DFT results

- Ca<sub>3</sub>W<sub>2</sub>N<sub>6</sub> (No. 139), -1.2% (001) biaxial strain: HSE computed electronic band gap 0.00 eV
- Zr<sub>2</sub>CO (No. 166), [0001] axis strained by +1%, remaining dimensions unchanged: HSE density of states within about 0.2 eV of the Fermi energy 0.232 states/eV per atom, mean Fermi velocity ⟨v<sub>F</sub>⟩ 7.316 10⁵ m/s, energy relative to the unstrained structure 1.308 meV/atom, axial stress under uniaxial loading (tensile positive) 3.393 GPa
- Co<sub>2</sub>Si (No. 225): MACE-MPA-0 (machine-learned potential) atomic volume 12.3 Å³ per atom [experiment: Co2Si (Pnma): volume 10.89 Å³/atom (diffraction)]
- InBiCl<sub>6</sub> (No. 149): DFT-LDA atomic volume 27.4 Å³ per atom
- LiK<sub>2</sub>BiI<sub>6</sub> (No. 146): GGA-PBEsol bulk elastic modulus 15 GPa
- PdNiSn4 (P4/mmm): HSE density of states within about 0.2 eV of the Fermi energy 0.264 states/eV per atom, VRH shear modulus G 30.92 GPa, modulus of elasticity (Hill average) 83.52 GPa, elastic stiffness constant C<sub>11</sub> 138.6 GPa, elastic stiffness constant C<sub>12</sub> 72.54 GPa, elastic stiffness constant C<sub>13</sub> 69.14 GPa
- Sr2Ca4TeSe5 (C2): r²SCAN atomic volume 28.8 Å³ per atom
- Ga2Al3N5 (R3m): GGA-PBEsol (remark: without LO-TO splitting) highest Γ-point phonon frequency 815 cm⁻¹
- Ru<sub>6</sub>Ge<sub>2</sub>Si (No. 174), keeping the Pd<sub>6</sub>Ge<sub>2</sub>Si lattice: HSEsol computed electronic band gap 0.00 eV
- Y3Ru2Au (P4/mmm): r²SCAN mass density 8.901 g/cm3, mean nearest-neighbor separation 2.952 Å, lattice constant a 3.429 Å, length of lattice vector c 10.56 Å, average nearest-neighbor distance at the 14-coordinate Au site 3.259 Å
- MgAg<sub>2</sub>SiSe<sub>4</sub> (No. 31): r²SCAN mass density 4.831 g/cm3, mean nearest-neighbor separation 2.402 Å, lattice constant a 7.985 Å, unit-cell edge length b 7.334 Å, length of lattice vector c 6.856 Å, average nearest-neighbor distance at the 4-coordinate Ag site 2.657 Å
- CuBr3 (C2/m): rVV10 atomic volume 25.3 Å³ per atom
- InAl<sub>4</sub>P<sub>2</sub>Sb<sub>3</sub> (No. 8): r²SCAN (remark: doubtful) effective mass of electrons 0.35 m0
- Cu<sub>2</sub>SiS<sub>3</sub> (No. 44), -2.25% (010) biaxial strain, out-of-plane dimension fixed: DFT-LDA energy relative to the unstrained structure 13.70 meV/atom, mean biaxial stress (tension positive) -5.864 GPa
- GaAl<sub>2</sub>P<sub>2</sub>As (No. 156): GLLB-SC computed smallest direct gap 2.716 eV
- W3Te4 (P63/m), on the lattice of Nb3Te4: vdW-DF3-opt2 density of states within about 0.4 eV of the Fermi energy 0.730 states/eV per atom
- InAl3As2Sb2 (R3m), at 3 GPa: DD-PBE0 computed electronic band gap 1.12 eV
- NaLi<sub>7</sub>O<sub>4</sub> (No. 44): DFT-LDA computed electronic band gap 3.01 eV
- RuAg (Pmma): GGA-PBEsol density of states within about 0.2 eV of the Fermi energy 1.038 states/eV per atom, mean Fermi velocity ⟨v<sub>F</sub>⟩ 2.949 10⁵ m/s, unscreened plasma energy averaged over polarisation directions 4.895 eV, ρ × λ (directional average) 9.209 10⁻¹⁶ Ω m²
- SrBiAsO<sub>6</sub> (No. 149), +1.2% (0001) biaxial strain: HSE atomic volume 14.3 Å³ per atom
- Ge<sub>5</sub>Si<sub>3</sub> (No. 6), +2.4% (001) biaxial strain: MACE-MPA-0 (machine-learned potential) energy relative to the unstrained structure 12.54 meV/atom, mean biaxial stress (tension positive) 3.622 GPa
- alpha-Sn (Fd-3m), +1% biaxial strain in the (111) plane: r²SCAN atomic volume 35.9 Å³ per atom [experiment: unstrained Sn (Fd-3m): volume 34.19 Å³/atom (diffraction)]
- Ga<sub>6</sub>BAs<sub>7</sub> (No. 160): PET-MAD-S 1.6 (machine-learned potential) bulk elastic modulus 69 GPa
- CaLaPrZn (No. 139): MACE-MPA-0 (machine-learned potential) Debye characteristic temperature from elastic data 179.9 K
- MgHg2Zn3Te6 (P3m1): GGA-PBEsol elastic stiffness constant C<sub>13</sub> 27.60 GPa, elastic stiffness constant C<sub>33</sub> 83.42 GPa, elastic stiffness constant C<sub>44</sub> 13.50 GPa, polycrystalline Poisson's ratio ν (Hill average) 0.332, isotropic aggregate V<sub>P</sub> 3.259 km s⁻¹, aggregate shear-wave velocity V<sub>S</sub> 1.636 km s⁻¹
- Cs2Na2ZrS3Se (P1): PET-OMat-S (machine-learned potential) atomic volume 39.0 Å³ per atom
- NbAgNi<sub>4</sub> (No. 216): GGA-PBEsol polycrystalline Poisson's ratio ν (Hill average) 0.298, isotropic aggregate V<sub>P</sub> 6.045 km s⁻¹, aggregate shear-wave velocity V<sub>S</sub> 3.245 km s⁻¹, Debye characteristic temperature from elastic data 467.7 K
- Ta<sub>4</sub>NiCo (No. 97), under uniaxial strain of +0.5% in the [001] direction: SevenNet-l3i5 (machine-learned potential) lowest ω<sub>opt</sub>(Γ) (< 0 if imaginary) 75.82 cm⁻¹
- Nb<sub>3</sub>CuN (No. 221): MACE-MPA-0 (machine-learned potential) lowest ω<sub>opt</sub>(Γ) (< 0 if imaginary) 117.9 cm⁻¹
- CsCdBi (No. 129), +5.4% [100]/[001] shear strain: SevenNet-0 (machine-learned potential) energy relative to the unstrained structure 1.485 meV/atom, shear stress 0.257 GPa
- Mn<sub>3</sub>WB<sub>8</sub> (No. 69): r2SCAN+rVV10 (remark: doubtful: the cell and its end members may not have kept one structure) mixing enthalpy with respect to P6/mmm MnB<sub>2</sub> and P6/mmm WB<sub>2</sub> -29.93 meV/atom
- Cs<sub>2</sub>LaBiTe<sub>4</sub> (No. 10): SG4 ⟨ε<sub>∞</sub>⟩ 8.062, mean long-wavelength refractive index 2.839